β-GaN(110) surface, film 9.7 angstroms in thickness; BLYP (remark: doubtful: it includes the strain energy of another functional's geometry); surface energy γ: 1.52 J/m2
BN in P$\bar{6}$m2, two-dimensional crystal, 2-layer; HSE06@PBE; theoretical minimum vertical band gap: 5.953 eV [experimental value: BN (hexagonal (h-BN), P63/mmc): smallest direct gap 6.4 eV (film, 300 K, photocurrent spectroscopy)]
rock-salt NaF in Fm-3m, (001) surface, 9.0 Å film; HSE06@PBE; theoretical minimum vertical band gap: 7.831 eV [experimental value: bulk NaF (Fm-3m): band gap 11.5 eV (approximate value)]
CsErSe4 in No. 125; MACE-MPA-0 (machine-learned potential) (remark: not the ground state); VRH shear modulus G: 17.47 GPa; isotropic Young's modulus in the Voigt–Reuss–Hill (VRH) scheme: 45.47 GPa; elastic modulus C$_{11}$: 64.99 GPa; elastic modulus C$_{12}$: 44.03 GPa; elastic modulus C$_{13}$: 16.60 GPa; elastic modulus C$_{33}$: 63.84 GPa
diaspore (HAlO$_2$) in Pnma, (010) surface, film 4.3 angstroms in thickness; DFT-PBE; ionization energy: 8.56 eV
Nb-W compound NbW in Cmmm; DFT-PBE; DOS near E$_F$ (about ±0.2 eV): 0.648 states/eV per atom; ⟨v$_F$⟩: 7.166 10⁵ m/s
tetragonal CaBeTiPb2(100) surface in P4/nmm, 6.7 Å thick film; DFT-PBE; net spin moment: 0.07 μB/atom
CsBiF6, (11-20) film, about 8 Å thick; DFT-PBEsol; ionization energy: 9.65 eV
ordered W$_{0.5}$Mo$_{0.5}$(110) surface in Cmme, film 9.0 angstroms in thickness; DFT-PBEsol; surface energy γ: 3.53 J/m2
ordered AlP$_{0.8}$As$_{0.2}$(100) surface in Imm2, film 3.9 angstroms in thickness; DFT-PBEsol; ionization energy: 5.97 eV
ordered W$_{0.5}$Mo$_{0.5}$GeSi in Cmmm, Ge-site Sb, 1/12 substitution; DFT-PBE; DOS near E$_F$ (about ±0.4 eV): 0.215 states/eV per atom
molybdenum cobalt silicide (Mo$_3$Co$_2$Si$_3$) in Cmcm; DFT-r2SCAN; DOS near E$_F$ (about ±0.4 eV): 0.696 states/eV per atom
Au-Cu compound AuCu in Pmmn, (100) surface, film 5.6 angstroms in thickness; DFT (LDA); work function Φ: 5.13 eV
ordered Sn$_{0.5}$Ge$_{0.5}$Se$_{0.5}$Te$_{0.5}$ in Pm, two-dimensional crystal, 2-layer; rev-vdW-DF2 (remark: doubtful: the gap is so narrow that the bands may be crossed or inverted); theoretical minimum vertical band gap: 0.375 eV
ordered Ba$_{0.25}$Sr$_{0.75}$O in Pm$\bar{3}$m; DFT-PBE; theoretical E$_{gap}$: 2.57 eV
IrCu in P4/mmm, (110) surface, 7.5 Å film; DFT-PBEsol; work function Φ: 5.28 eV
scandium titanium nitride (ScTiN$_2$) in P4/mmm, Sc-site Pb, 1/8 substitution; DFT-PBEsol; ΔE$_{sub}$: 8.87 eV
tantalum niobium nitride (TaNb$_5$N$_6$) in Pmm2, neutral Nb vacancy defect (site 1 of 3), 24-atom cell, chemical potentials of the pure elements; SevenNet-l3i5 (machine-learned potential); E$_{form}$: 3.38 eV
ordered Hf$_{0.125}$Zr$_{0.875}$N in C2/m, N-site C (site 3 of 3), x_C = 12.5%; DFT-r2SCAN; DOS near E$_F$ (about ±0.4 eV): 0.291 states/eV per atom
W-Mo compound W$_2$Mo in C2/m, (100) surface, film 9.5 angstroms in thickness; PET-OMat-S (machine-learned potential); surface energy γ: 3.51 J/m2
sphalerite (ZnS), (110) surface, film 15.4 angstroms in thickness; LAK; ionization energy: 6.46 eV [experimental value: ionisation energy 7.5 eV ((110) face, photoemission)]
ordered Ge$_{0.25}$Si$_{0.75}$(100) surface in Pmn2$_1$, H-terminated 5.9 Å slab; DFT-r2SCAN; theoretical minimum vertical band gap: 2.751 eV
GeSb2Se4 in R3m, sheet, 1 layer; DFT (LDA) (remark: doubtful); EA: 5.88 eV
Pt-Sn compound Pt$_2$Sn$_3$ in P6$_3$/mmc, neutral Pt vacancy defect, 30-atom supercell; DFT-PBEsol (remark: doubtful); DOS near E$_F$ (about ±0.4 eV): 0.315 states/eV per atom
HfZrSi2O8 in I-4, In substituting for Si (site 1 of 2), 1 in 4; DFT-PBEsol; total magnetic moment per cell: 0.999 μB; maximum local spin moment: 0.102 μB
In3NAsSb in P3m1; DFT-r2SCAN; DOS near E$_F$ (about ±0.2 eV): 0.171 states/eV per atom
PbBaSSe(11$\bar{2}$0) surface in R3m, film 4.5 angstroms in thickness; WC; ionization energy: 4.11 eV
C, O substituting for C in a sheet, 1 in 32; DFT-HSE06 (remark: doubtful); theoretical largest energy gap near the Fermi level: 0.809 eV
platinum germanide (PtGe$_4$) in P4/nbm, (101) surface, film 7.6 angstroms in thickness; AM05; work function Φ: 4.30 eV
In2Ga2AlP5 in R3m, (11-20) surface, 7.9 Å film; DFT-PBEsol; mean nearest-neighbor separation: 2.372 Å; film thickness (nucleus to nucleus): 6.792 Å; closest atom–atom distance: 2.323 Å
wurtzite SiC; DFT (LDA) (remark: doubtful: it includes the strain energy of another functional's geometry); ΔH$_f$: -0.28 eV atom⁻¹ [experimental value: SiC (3C, F-43m): formation enthalpy -62.7 kJ/mol (298 K)]
InBiSe$_2$Te in R3m, two-dimensional crystal, 1-layer-thick film; optB86b-vdW; EA: 5.01 eV